DFT results

Calculations on a sheet of MoW2S5Se with HSE06@PBE yield a calculated smallest direct gap of 2.268 eV.

With HSE06@PBE, we obtain for Al8C4S3O (No. 160) ((0001) plane strained biaxially by +0.5%) a calculated smallest direct gap of 1.283 eV.

Calculations on stannic sulfide (SnS2) (No. 137) with GW (G0W0@PBE) yield a calculated smallest direct gap of 1.758 eV. When SnS2 (CdI2 type (C6), P-3m1) is measured, the smallest direct gap is 2.88 eV (direct transition, optical absorption).

With AM05, we obtain for cubic caesium lead bromide ((001) plane strained biaxially by +0.75%) a calculated smallest direct gap of 1.677 eV.

With HSE06@PBE, we obtain for MgGeSn2N4 (C2) (+3% shear strain between [001] and [010]) a calculated smallest direct gap of 1.512 eV.

With DFT-LDA, we obtain for ZrTiO4 (No. 166) a calculated smallest direct gap of 1.746 eV. In experiments on ZrTiO4 (alloy, Pbcn), the band gap is 3.65 eV (diffuse reflectance at room temperature).

With GGA-PBEsol, we obtain for AlBiO3 (No. 160) ((0001) plane strained biaxially by -1.5%) a calculated smallest direct gap of 2.841 eV.

Calculations on Sn4Cs2Cl5Br5 (No. 8) (-2.4% [100] uniaxial strain) with HSE06@PBE yield a calculated smallest direct gap of 3.787 eV.

With GGA-PBE, we obtain for Ba5P4 (No. 62) (-0.8% [001] uniaxial strain) a calculated smallest direct gap of 0.996 eV.

With PBEsol0, we obtain for Ga4TeSeS2 (No. 156) a calculated smallest direct gap of 1.191 eV.

With HSEsol, we obtain for AlBN2 (No. 156) a calculated smallest direct gap of 6.412 eV.

With HSEsol, we obtain for zinc-blende gallium monoarsenide (No. 216) a calculated smallest direct gap of 0.919 eV. When it is measured, the band gap is 1.4 eV (cubic, 298 K).